Computed values

Task: estimate the optB88-vdW result for NbW2S4Te2 [Cm] (at 4.5 GPa).
Answer: cell volume per atom 19.9 A^3/atom

Q: What does HSEsol give for ScAu2NiB [P4/mmm]?
A: The cell volume per atom is 14.7 A^3/atom.

Q: What does PET-MAD-S 1.6+D3(BJ) (machine-learned potential) give for HgSnCl6 [No. 148]?
A: The cell volume per atom is 24.7 A^3/atom.

Q: What does GGA-PBEsol give for ordered Nb0.75Ta0.25Mo [No. 123]?
A: The cell volume per atom is 16.3 A^3/atom.

Task: estimate the TM result for Mg3PtAl3Si2 [No. 189].
Answer: cell volume per atom 16.8 A^3/atom

Task: estimate the GGA-PBEsol result for Zr8Fe3Ni [No. 89].
Answer: cell volume per atom 18.0 A^3/atom

Task: estimate the optB88-vdW result for ScIn2AuO6 [No. 2].
Answer: cell volume per atom 12.4 A^3/atom

Q: What does LDA give for SnO [No. 31] ((001) biaxial strain, ε = +1%) (remark: doubtful: it relaxed to a cell whose proportions differ from the given one's by over 8%)?
A: The cell volume per atom is 17.2 A^3/atom.
In experiments on unstrained SnO (P4/nmm), the volume is 17.48 Å³/atom (diffraction).

Q: What does GGA-PBEsol give for PrRhSi [No. 129]?
A: The cell volume per atom is 19.0 A^3/atom.

Task: estimate the EAM (force field) result for Fe2Pd3Cu [No. 123].
Answer: cell volume per atom 13.4 A^3/atom

Q: What does HSE give for MoCu4 [I4/m]?
A: The cell volume per atom is 12.6 A^3/atom.

Q: What does HSE06+D3(BJ) give for Zr3S2Se2Te2 [P3m1]?
A: The cell volume per atom is 24.4 A^3/atom.

Q: What does r²SCAN give for Pb2CdSnTe4 [No. 160]?
A: The cell volume per atom is 32.5 A^3/atom.

Task: estimate the Stillinger-Weber (force field) result for CdHg5S2Se4 [No. 1] ((001) biaxial strain, ε = -1%).
Answer: cell volume per atom 26.7 A^3/atom

Q: What does r²SCAN+SOC give for SrTiSb [No. 139]?
A: The cell volume per atom is 27.7 A^3/atom.

Task: estimate the LDA result for LiInRuH6 [P312].
Answer: cell volume per atom 9.4 A^3/atom